First-principles data

PBE gives chalcopyrite-type ZnGeP2 a computed E_gap of 1.1 eV. When it is measured, the band gap is 2.0 eV (single crystal, absorption edge and electroreflectance).
PBEsol predicts that monoclinic Mg8S6SeTe [#8] has a CBM effective mass of 0.24 m0.
PBE predicts that WGeSi [I4mm] has a bulk modulus B of 196 GPa.
PBEsol gives the (11-20) surface of θ-TaN (5.9 Å thick film) an average nearest-neighbour interatomic distance of 2.101 Å, a slab thickness between the outermost nuclei of 4.178 Å and a minimum distance between any two atoms of 2.044 Å.
PBEsol predicts that a neutral vacant Ba site (Va_Ba) in tetragonal BaAl4 [#139] (+1.5% biaxial strain in the (001) plane, 25-atom supercell) has a near-Fermi-level density of states (DOS, window half-width ≈ 0.4 eV) of 0.319 states/eV per atom.
PW91 gives monoclinic HgMg4ZnS4Se2 [#8] a CBM effective mass of 0.21 m0.
EAM (force field) gives cubic PdAu3 [#225] (remark: doubtful: the cell and its end members may not have kept one structure) an enthalpy of mixing ΔH_mix with respect to pure Im-3m gold and Im-3m palladium of -25.84 meV atom⁻¹.
PET-OMat-S (machine-learned potential) predicts that trigonal HfZr2N3 [#164] has a Hill shear modulus of 131.9 GPa, a Hill Young's modulus E_H of 334.6 GPa, an elastic tensor component C11 of 408.0 GPa, an elastic tensor component C12 of 144.1 GPa, an elastic tensor component C13 of 172.1 GPa and an elastic tensor component C33 of 372.9 GPa.
PBE gives α-LiAlO2 [#166] a length of lattice vector a of 2.826 Å, a lattice parameter c of 14.35 Å, a ρ_calc of 3.309 g cm⁻³, an average nearest-neighbour interatomic distance of 1.978 Å and an average distance from Al to its 6 nearest neighbors of 1.929 Å. Experimentally, it has a = 2.801, c = 14.214 Å (α, NaHF2 type) and a density of 3.4 g/cm³ (α, theoretical density).
PBEsol gives orthorhombic In3Ga2As5 [#44] (remark: doubtful) a Hill shear modulus of 31.49 GPa, a Hill Young's modulus E_H of 80.43 GPa, a Hill-averaged Poisson ratio of 0.277, a theoretical Vickers hardness (H_v, empirical model) of 4.755 GPa, a longitudinal wave speed c_L in a polycrystal of 4.305 km/s and a transverse acoustic velocity v_T in polycrystalline form of 2.390 km/s.
PBEsol gives the (010) surface of orthorhombic Cd3SeTe2 [#44] (13.5 Å thick film) a γ_surf of 0.3 J m⁻².
PBEsol gives neutral interstitial Li (Li_i) in rhombohedral K4ZnAs2 [#166] (28-atom simulation cell) (remark: doubtful: the moment doesn't fit the electron count, so bands are partly filled on this k-mesh) a computed largest spacing between adjacent energy levels near the Fermi level of 0.560 eV and a computed occupied-unoccupied gap of 0.000 eV.